Computed values

zinc blende beryllium monosulfide, at 12 GPa; r2SCAN; computed smallest direct gap: 6.216 eV
cooperite (platinous sulfide), -3% biaxial strain in the (001) plane, other dimensions held; HSE06; computed smallest direct gap: 1.749 eV [observed: unstrained PtS (P42/mmc): optical gap 0.8 eV (300 K, direct)]
Na2Te in Fm-3m; r²SCAN+D3(BJ); computed smallest direct gap: 2.773 eV
rock salt barium monoselenide in Fm-3m, no. 225, at 2 GPa; PBEsol; computed smallest direct gap: 1.885 eV [observed: BaSe (NaCl structure, Fm-3m) at ambient pressure: smallest direct gap 3.66 eV (2 K, at X)]
zinc blende boron monophosphide; HSE06; computed smallest direct gap: 4.374 eV [observed: BP (F-43m): smallest direct gap 4.25 eV (film, photo- and electroreflectance)]
6H-SiC in P63mc, started as P63mc (form 2); GW (G₀W₀@PBE); computed smallest direct gap: 4.064 eV [observed: SiC (cubic, F-43m): smallest direct gap 6.0 eV (300 K)]
BN in F-43m, +1% biaxial strain in the (110) plane; GFN1-xTB (tight binding); computed smallest direct gap: 9.499 eV [observed: BN (hexagonal (h-BN), P63/mmc): smallest direct gap 6.4 eV (film, 300 K, photocurrent spectroscopy)]
tetragonal MgPb$_2$S$_2$Se in I4/mmm, no. 139; HSEsol; computed smallest direct gap: 1.780 eV
rock salt strontium monosulfide, +1.2% uniaxial strain along [111]; r2SCAN; computed smallest direct gap: 3.358 eV [observed: unstrained SrS (NaCl type, Fm-3m): smallest direct gap 4.83 eV (single crystal, 2 K, direct gap at X point)]
ceria (cerium(IV) oxide) in Fm-3m, no. 225, +2.25% biaxial strain in the (001) plane; PBEsol; computed smallest direct gap: 1.895 eV [observed: unstrained CeO2 (cubic fluorite, Fm-3m): smallest direct gap 3.27 eV (powder, UV-vis absorption)]
cubic ScAuSi in F-43m, no. 216; r2SCAN; computed smallest direct gap: 1.704 eV
rhombohedral AlBP$_2$ in R3m, no. 160, -0.5% biaxial strain in the (11-20) plane; RPBE; computed smallest direct gap: 1.501 eV
MgHgS2 in P-4m2, +2% biaxial strain in the (001) plane; WC; computed smallest direct gap: 1.051 eV
zinc blende aluminium arsenide in F-43m, no. 216, -2.25% biaxial strain in the (001) plane; PBE+D3(BJ); computed smallest direct gap: 2.117 eV [observed: unstrained AlAs (cubic, F-43m): smallest direct gap 2.95 eV]
cubic indium monophosphide in F-43m, no. 216; PBEsol; computed smallest direct gap: 0.558 eV [observed: band gap 1.3 eV (p-type)]
cubic barium lithium fluoride in Pm-3m, no. 221, +1% uniaxial strain along [001]; LDA; computed smallest direct gap: 6.559 eV [observed: unstrained LiBaF3 (Pm-3m): band gap 9.8 eV]